Simulation summary

With HSE06@PBE, we obtain for Ge4S3Se5 [C2] a computed band gap of 2.7 eV. With r2SCAN, we obtain for SnSiGe2 [Cm] (remark: doubtful: it includes the strain energy of another functional's geometry) a formation energy referenced to the R3m phases of SnSi3 and SnGe3 of 2.180 meV atom⁻¹. Calculations on the point defect Zn_Au (site 2 of 3) in Sn6CuAu5 [R-3] (x_Zn = 20%) with LDA (VWN) yield an average DOS within approximately ±0.4 eV of the Fermi level of 0.386 states/eV per atom. With PBE, we obtain for the point defect In_Mg (site 1 of 2) in ordered Mg0.5Zn0.5O [P3m1] (substitution level 1/8) a substitution energy E_sub of 3.5 eV. Calculations on the (3 1 1) face of fcc Cu (film 12.8 angstroms in thickness) with PBE yield an average DOS within approximately ±0.2 eV of the Fermi level of 0.275 states/eV per atom. With SevenNet-l3i5 (machine-learned potential), we obtain for AlIn2N3 [Cmc21] a volume of 14 Å³/atom. With r2SCAN, we obtain for Sn3Au4Sc4Ge [P-43m] an isotropic shear modulus μ (Hill approximation) of 49.98 GPa, a Young's modulus E in the Hill approximation of 128.9 GPa, a formation energy referenced to the F-43m phases of ScAuSn and ScAuGe of 10.42 meV atom⁻¹, a ν_VRH of 0.289, a longitudinal wave velocity of the polycrystalline aggregate of 4.374 km/s and a speed of sound (shear waves, polycrystal) of 2.382 km/s. Calculations on Bi2SnSe2S [Imm2] with SCAN (remark: doubtful: it includes the strain energy of another functional's geometry) yield a formation energy of -0.1 eV/atom. With MACE-MPA-0 (machine-learned potential), we obtain for Sn2TiHfO8 [P3m1] (remark: doubtful: the cell and its end members may not have kept one structure) a formation energy referenced to the P3m1 phases of HfTi3O8 and HfSn3O8 of -31.47 meV atom⁻¹. Calculations on Mo3TaS6Se2 [Pm] with PBE+D3(BJ) (remark: doubtful) yield an average DOS within approximately ±0.4 eV of the Fermi level of 0.254 states/eV per atom. Experimentally, bulk AlP (zincblende, F-43m) has a smallest direct gap of 3.63 eV (at zone centre, extrapolated to 0 K). Calculations on the (1 1 0) face of zinc-blende AlP (film 3.9 angstroms in thickness) with LDA yield a computed minimum direct band gap of 2.337 eV. Experimentally, GeS0.5Se0.5 (alloy, Pnma) has an ionisation energy of 5.6 eV (XPS). Calculations on an ultrathin sheet of ordered GeS0.5Se0.5 [P21/m] (thickness 1 layer) with HSE06@PBE yield an IP of 4.8 eV. Experiment gives TaAlO4 (C2/m) a volume of 11.73 Å³/atom (diffraction). With r2SCAN, we obtain for TaAlO4 [C2/m] a volume of 12 Å³/atom. Calculations on the point defect Mg_In (next to 1 As and 3 P) in In6P5As [C222] (substitution level 1/12) with r2SCAN yield a substitution energy E_sub of 0.3 eV. With PBE, we obtain for the (1 1 1) face of diamond cubic Sn (18.8 Å layer with hydrogen surface passivation) a workfunction of 4.5 eV. With PBEsol+D3(BJ), we obtain for the (100) surface of RbAuS [Cmcm] (9.9 Å film) a computed band gap of 1.9 eV. With PBEsol, we obtain for the (11-20) surface of Al2NP [R3m] (10.3 Å film) an average nearest-neighbor distance ⟨dNN⟩ of 1.988 angstrom, a film thickness (nucleus to nucleus) of 9.826 angstrom and a separation of the closest pair of atoms of 1.820 angstrom. With PBE, we obtain for the point defect Pd_Rh in C15 Rh2Ca (substitution level 1/16) an average DOS within approximately ±0.4 eV of the Fermi level of 0.982 states/eV per atom. Calculations on NbLa3O7 [Cmcm] with PBE yield a hole effective mass (harmonic mean over directions) of 1.997 m_e. When Al2Hf (P63/mmc) is measured, a = 5.244 Å (MgZn2 type (C14)) and the density is 7.532 g/cm³ (X-ray). With r2SCAN, we obtain for C14 Al2Hf an a-axis length of 5.222 angstrom, a lattice parameter c of 8.652 angstrom, a ρ of 7.557 g cm⁻³, an average nearest-neighbor distance ⟨dNN⟩ of 2.738 angstrom and a separation of the closest pair of atoms of 2.548 angstrom. Calculations on the point defect Va_Ta[0] in TaVC2 [R-3m] (relative to the pure elements, supercell of 28 atoms) with r2SCAN yield an E_form of 4.2 eV. Calculations on a sheet of Mg3Br4Cl2 with r2SCAN+D3(BJ) yield an IP of 7.9 eV. When SiO2 (P42/mnm) is measured, the optical gap is 8.75 eV (single crystal, 290 K, optical absorption threshold). Calculations on low cristobalite (SiO2) with HSE06 yield a computed minimum direct band gap of 7.423 eV. With r2SCAN, we obtain for the point defect Sn_As (site 1 of 2) in ordered AlP0.6As0.4 [R3m] (substitution level 1/6) a substitution energy E_sub of 2.9 eV. Calculations on the point defect Zn_Co (4-fold site) in AlCo2O4 [Imma] (substitution level 1/8) with HSEsol yield a computed largest gap near EF of 2.973 eV, a computed ε(lowest unoccupied) − ε(highest occupied) of 2.973 eV, a net spin magnetic moment per cell of 3 μ_B and a largest local spin magnetic moment μ_spin of 2.668 μ_B. Calculations on Si4Ge2CSn [P3m1] with GFN1-xTB (tight binding) yield an average DOS within approximately ±0.4 eV of the Fermi level of 0.263 states/eV per atom. Calculations on the point defect Vac_N[0] (site 3 of 8) in ordered Ge0.5Si2.5N4 [Pm] (28-atom simulation cell) with PBE (remark: doubtful) yield a net spin magnetic moment per cell of 0.499 μ_B and a largest local spin magnetic moment μ_spin of 0.074 μ_B. Calculations on Ga2In2K [I4/mmm] with PBEsol yield an a-axis length of 4.608 angstrom, a lattice parameter c of 11.65 angstrom, a ρ of 5.479 g cm⁻³, an average nearest-neighbor distance ⟨dNN⟩ of 2.846 angstrom and a separation of the closest pair of atoms of 2.536 angstrom. Calculations on ordered Zn0.25Cd0.75Te [P-43m] with PET-OMAD-S (machine-learned potential) yield a formation energy referenced to the F-43m phases of ZnTe and CdTe of 6.624 meV atom⁻¹. Calculations on the point defect Vac_Eu[0] in EuB6 [Pm-3m] (28-atom simulation cell) with PBEsol yield an average DOS within approximately ±0.4 eV of the Fermi level of 0.855 states/eV per atom, a spin polarisation in the vicinity of the Fermi level of 89.14 %, a net spin magnetic moment per cell of 19.6 μ_B and a largest local spin magnetic moment μ_spin of 6.391 μ_B. Experiment gives HfN (Fm-3m) a work function of 3.7 eV. Calculations on the (0 0 1) face of rock-salt HfN [Fm-3m] (film 9.0 angstroms in thickness) with PBEsol yield a workfunction of 2.2 eV. Calculations on an ultrathin sheet of BiCaS2F with PBE+D3(BJ) yield an electron affinity (EA) of 4.2 eV.